Simulation summary

HSEsol gives a two-dimensional (2D) nanosheet of Janus SnSSe (No. 156) (2-layer) a calculated smallest direct gap of 1.877 eV.

GGA-PBEsol predicts that a neutral Ti vacancy (site 1 of 2) in BaSr2Ti3O9 (P-3m1) (30-atom cell, from the pure elements) has a defect formation energy of 15.28 eV.

HSE predicts that the (11-20) SrMgSeTe surface (No. 160) (t_film = 4.3 Å) has an electron affinity of 2.42 eV.

WC predicts that the (11-20) Si3C surface (No. 160) (t_film = 6.6 Å) has a surface energy of 1.18 J/m2.

GGA-PBEsol gives the (001) copper surface (t_film = 3.6 Å) a density of states within about 0.2 eV of the Fermi level of 0.336 states/eV per atom.

LDA+U gives a sheet of AuH4CoO4 (P-1) (2 layers) an electron affinity of 3.38 eV.

SevenNet-0+D3(BJ) (machine-learned potential) gives Li3PSeS3 (No. 8) a bulk modulus of 29 GPa.

PBE+D3(BJ) gives ordered As2SSeBr0.5Cl1.5 (No. 6) a volume of 23.3 Å³/atom.

DFT-LDA predicts that a two-dimensional (2D) nanosheet of TaPtS3Se (No. 6) (1-layer slab) (remark: doubtful) has a work function of 5.18 eV.

HSE06@PBE gives the (010) tantalum(V) oxide surface (No. 59) (t_film = 6.6 Å) an electron affinity of 3.11 eV. Experimentally, Ta2O5 (phase not stated) has an electron affinity of 3.3 eV.

GGA-PBE gives the (11-20) NiFe surface (No. 166) (t_film = 7.4 Å) (remark: doubtful: it includes the strain energy of another functional's geometry) a surface energy of 2.19 J/m2.

GGA-PBE predicts that a neutral interstitial F atom in Si3C2 (No. 166) (40-site supercell, μ_Si at the Si-rich limit) has a defect formation energy of -0.48 eV.

DFT-LDA gives ordered Sc0.4In0.2Al0.2Ga0.2N (No. 12) (remark: doubtful: it includes the strain energy of another functional's geometry) an energy of mixing from Sc2InAl2N5 and Sc2InGa2N5 in the R-3m structure of 3.792 meV/atom.

r²SCAN gives a neutral Zn vacancy in ordered ZnTe0.25Se0.75 (No. 215) (32-atom supercell, referenced to the pure elements) a defect formation energy of 3.17 eV.

Stillinger-Weber (force field) predicts that a sheet of W3SeS5 has a highest zone-centre vibration of the computed cell of 483.4 cm⁻¹.

r²SCAN predicts that a (110)-oriented surface of stishovite (silicon dioxide) (No. 136) (t_film = 15.0 Å) (remark: doubtful: it includes the strain energy of another functional's geometry) has a surface energy of 1.46 J/m2. In the lab, SiO2 (phase not stated) shows a mean surface energy of 0.3 J/m².

rigid-ion Morse (force field) predicts that MgGeO3 (C2/m) has a volume of 11.1 Å³/atom. In the lab, MgGeO3 (C2/c) shows a volume of 10.88 Å³/atom (293 K, diffraction).

PET-OMat-S (machine-learned potential) predicts that the (010) surface of PdSe2 (Pa-3) (12.5 Å film) has a surface energy of 0.20 J/m2.

GGA-PBEsol predicts that LaY3Al4O12 (No. 229) has a volume of 10.1 Å³/atom.

TASK gives Sb substituting for Mg in MgZnSe2 (P63mc) (25% Sb) (remark: doubtful) a calculated widest gap near the Fermi level of 0.414 eV.

GGA-PBEsol predicts that the (100) surface of Al2PAs (Pmn21) (5.9 Å film) has a surface energy of 0.95 J/m2.

vdW-DF-C09 predicts that a two-dimensional (2D) nanosheet of ordered W0.5Mo0.5Se2 (No. 12) (2-layer) has an electron affinity of 4.08 eV.

GGA-PBEsol gives the (001) ruthenium metal surface (No. 225) (t_film = 3.8 Å) a surface energy of 3.36 J/m2.

rev-vdW-DF2 predicts that a two-dimensional (2D) nanosheet of MoReS4 (No. 51) (1-layer slab) has a work function of 4.48 eV.